First-principles data

We ran GGA-PBE on the (111) surface of L12 NbZn3 in Pm-3m and found that its work function Φ is 4.08 eV.
When a (112)-oriented Re2B surface in #140 is calculated with GGA-PBE, the work function Φ is 4.65 eV.
When the (100) surface of Ti2Ta in I4/mmm is calculated with GGA-PBE, the work function Φ is 3.53 eV.
When a (101)-oriented Yb3GeO surface in #62 is calculated with r2SCAN+rVV10, the work function Φ is 2.76 eV.
When a (20-1)-oriented La2OsSiAs surface in #12 is calculated with r²SCAN, the work function Φ is 2.25 eV.
When a (110)-oriented Ba2Pd2As surface in #71 is calculated with r²SCAN, the work function Φ is 1.65 eV.
When a (103)-oriented ThRu2Si2 surface in #139 is calculated with r2SCAN+rVV10, the work function Φ is 4.05 eV.
When a (10-10)-oriented surface of titanium monosulfide (TiS) in #194 is calculated with GGA-PBE, the work function Φ is 3.95 eV.
When the (103) surface of CsPt2B2 in I4/mmm is calculated with r2SCAN+rVV10, the work function Φ is 3.37 eV.
When a (01-12)-oriented Th3C2N surface in #164 is calculated with r²SCAN, the work function Φ is 2.16 eV.
We ran r²SCAN on the (001) surface of Rb3W2Co4As6 in I4/mmm (no spin) and found that its work function Φ is 1.58 eV.
We ran r²SCAN on a (001)-oriented gamma-gallium surface in #63 and found that its work function Φ is 4.33 eV. Experiment gives Ga (Cmce) a work function of 4.32 eV (polycrystal, photoelectric effect).
When the (101) surface of CuS2 in Pnnm is calculated with r²SCAN, the work function Φ is 5.30 eV.
We ran r2SCAN+rVV10 on a (111)-oriented CrB-type ThPt surface and found that its work function Φ is 3.34 eV.
We ran r²SCAN on a (0001)-oriented Ti2HgN surface in #194 (differently terminated) and found that its work function Φ is 4.06 eV.
When a (110)-oriented Li2RhPb surface in #216 is calculated with r2SCAN+rVV10, the work function Φ is 3.92 eV.
When a (010)-oriented HfZrGa3Bi surface in #63 is calculated with r²SCAN, the work function Φ is 4.24 eV.
We ran r2SCAN+rVV10 on a (001)-oriented KTh4Ni4 surface in #59 (treated as non-magnetic) and found that its work function Φ is 2.42 eV.
We ran r²SCAN on a (0001)-oriented BaCu surface in #166 and found that its work function Φ is 2.45 eV. Experimentally, BaCu (P63/mmc) has a work function of 2.5 eV.
We ran GGA-PBE on a (111)-oriented LuZr3 surface in #221 and found that its work function Φ is 3.91 eV.
We ran GGA-PBE on the (01-12) surface of CsY2Te3 in P-3m1 and found that its work function Φ is 2.86 eV.
We ran r²SCAN on a (100)-oriented Ba2PdH surface in #141 and found that its work function Φ is 2.18 eV.
When a (001)-oriented Ca2NdMg4Ge4 surface in #12 is calculated with r²SCAN, the work function Φ is 2.32 eV.
When a (001)-oriented CsSc4Ru2Te surface in #129 is calculated with GGA-PBE, the work function Φ is 1.30 eV.